Computed values

YMg in Pm-3m, on the lattice of YZn / DFT-r2SCAN / density of states within about 0.2 eV of the Fermi level: 1.028 states/eV per atom / mean Fermi velocity: 3.359 10⁵ m/s
LaGdO2Se in P3m1 / MACE-MPA-0 (machine-learned potential) / bulk modulus: 100 GPa
Fe5CoPtCu in P4/mmm / SevenNet-0 (machine-learned potential) / volume: 12.4 Å³/atom
LaPt2GeAs in Pmm2 / DFT-PBEsol / formation energy: -0.97 eV/atom
Ni4As3Bi in Pmm2 / DFT-PBE / lowest optical phonon at the zone centre (negative if imaginary): -30.36 cm⁻¹
MnBi2Te4 in R-3m / r2SCAN0 / magnetic moment: 0.71 μB/atom
vanadium dioxide in P42/mnm, using the SnO2 cell parameters / DFT-PBE (remark: without LO-TO splitting) / highest zone-center phonon: 426 cm-1 [expt.: unstrained VO2 (low-temperature phase, P21/c): highest zone-centre phonon = 710 cm⁻¹ (infrared-active, E perpendicular to a_m, infrared spectroscopy)]
Ti5Ni15B in P4/mmm / DFT-PBE / largest spin moment on one atom: 0.090 μB
K4CuMnF8 in P4/mmm / PBE+U / magnetic moment: 0.42 μB/atom
barium aluminum tantalate in P4/mmm, +2% equibiaxial strain in (100), other strain components zero / vdW-DF-C09 / electron effective mass: 0.41 m_e
HfTi2NbN4 in P2/m / AM05 / density of states within about 0.2 eV of the Fermi level: 0.408 states/eV per atom
hafnium indium carbide MAX phase, ε_[1-100] = -1.2%, uniaxial / DFT (LDA) / density of states within about 0.2 eV of the Fermi level: 0.249 states/eV per atom
Sr2TiNbS6 in P4/mmm / SevenNet-0 (machine-learned potential) (remark: without LO-TO splitting) / highest zone-center phonon: 368 cm-1
YScH6O6 in P-6 / DFT-PBEsol / electron effective mass: 0.58 m_e
MnFeTi2O6 in R3 / DFT-PBEsol / density of states within about 0.2 eV of the Fermi level: 0.407 states/eV per atom / spin polarisation near the Fermi level: 94.50 % / largest spin moment on one atom: 3.538 μB
Ag5HgSbO6 in P-31c, -1.2% equibiaxial strain in (11-20) / MACE-MPA-0 (machine-learned potential) / energy relative to the unstrained cell: 1.584 meV/atom / mean in-plane stress, positive in tension: -1.380 GPa
Mg2SnSiO6 in R3 / rigid-ion Morse (force field) / bulk modulus: 163 GPa
Hf2ZrTiN4 in Cm, +1.5% biaxial strain in the (010) plane / DFT-PBEsol / lattice constant a: 10.56 Å / lattice constant b: 3.114 Å / lattice constant c: 5.544 Å / density: 10.21 g/cm³ / mean distance to the nearest neighbour: 2.209 Å / shortest distance from Hf to its first shell of neighbours: 2.202 Å
NaNbS2 in P63/mmc, -2.4% equibiaxial strain in (10-10) / DFT-PBE / volume: 17.4 Å³/atom [expt.: unstrained NaNbS2 (P63/mmc): volume = 17.81 Å³/atom (diffraction)]
cesium lead iodide in I4/mcm / DFT-PBE / calculated smallest direct gap: 1.600 eV
Cd3ZnTe2Se2 in Cmm2, +0.5% biaxial strain in the (010) plane / DFT-PBE / electron effective mass: 0.05 m_e
IrNi2CuAl2 in P-4m2 / revPBE / calculated band gap: 0.00 eV
MnFePtNi in Cmmm, at p = 4.5 GPa / DFT (LDA) / volume: 11.4 Å³/atom
CdMg3S2Se2 in P3m1, at p = 8 GPa / RPBE / volume: 23.6 Å³/atom